Computed values

| compound | symmetry | system | observed | theory | remark | result |
|---|---|---|---|---|---|---|
| ordered Mg₀.₅Zn₀.₅O | #8 | - | Mg0.5Zn0.5O (alloy): band gap 4.5 eV (film) | PBE | - | calculated max. energy gap near E_F 1.940 eV; calculated HOMO-LUMO energy gap ΔE_HL 1.940 eV |
| GeBiSbTe₄ | #160 | - | GeBiSbTe4 (trigonal, R-3m): band gap 0.2 eV | rev-vdW-DF2 | - | calculated max. energy gap near E_F 0.284 eV; calculated HOMO-LUMO energy gap ΔE_HL 0.284 eV |
| stishovite (SiO₂) | - | F_O, 1 in 16 | undoped SiO2 (P42/mnm): optical gap 8.75 eV (single crystal, 290 K, optical absorption threshold) | r2SCAN | - | calculated max. energy gap near E_F 4.905 eV; calculated HOMO-LUMO energy gap ΔE_HL 0.000 eV |
| BiIr₂NbS₈ | - | V_Ir[0] (site 2 of 2) in a sheet, 36-atom cell | - | PBE0 | - | calculated max. energy gap near E_F 1.529 eV; calculated HOMO-LUMO energy gap ΔE_HL 1.529 eV; net magnetic moment of the simulation cell (spin only) 1 μ_B; maximum local spin moment 0.328 μ_B |
| ZnSnO₃ | #13 | - | ZnSnO3 (R-3): optical gap 3.7 eV (at an unstated temperature, by optical absorption) | HSEsol | - | calculated max. energy gap near E_F 0.637 eV; calculated HOMO-LUMO energy gap ΔE_HL 0.637 eV |
| Bi2O2S | I4/mmm | - | - | r²SCAN+D3(BJ) | - | calculated max. energy gap near E_F 1.167 eV; calculated HOMO-LUMO energy gap ΔE_HL 1.167 eV |
| Cs₂PbO₃ | #63 | V_O[0] (3-fold site), 36-atom cell | - | HSE06@PBE | - | calculated max. energy gap near E_F 2.647 eV; calculated HOMO-LUMO energy gap ΔE_HL 2.647 eV |
| GaAl₅N₆ | #8 | V_N[0] (site 3 of 6), 36-atom cell | - | HSE06 | doubtful: the run may have ended in a false, metastable or unconverged electronic or spin state | calculated max. energy gap near E_F 3.403 eV; calculated HOMO-LUMO energy gap ΔE_HL 0.000 eV; net magnetic moment of the simulation cell (spin only) 0.250 μ_B; maximum local spin moment 0.010 μ_B |
| K₂PtH₆ | #225 | V_H[0], 36-atom cell | - | PBE0@PBE | doubtful | calculated max. energy gap near E_F 2.422 eV |
| ordered Zn₀.₅Cd₀.₅CO₃ | #148 | - | - | B3LYP | - | calculated max. energy gap near E_F 5.572 eV; calculated HOMO-LUMO energy gap ΔE_HL 5.572 eV |
| AlN | F-43m | Se substituting for N, 1 in 16 | undoped AlN (zincblende, F-43m): band gap 5.34 eV | HSEsol | doubtful | calculated max. energy gap near E_F 2.700 eV; net magnetic moment of the simulation cell (spin only) 0.250 μ_B; maximum local spin moment 0.004 μ_B |
| HfSnGe₂O₈ | #35 | - | - | LDA | - | calculated max. energy gap near E_F 1.777 eV; calculated HOMO-LUMO energy gap ΔE_HL 1.777 eV |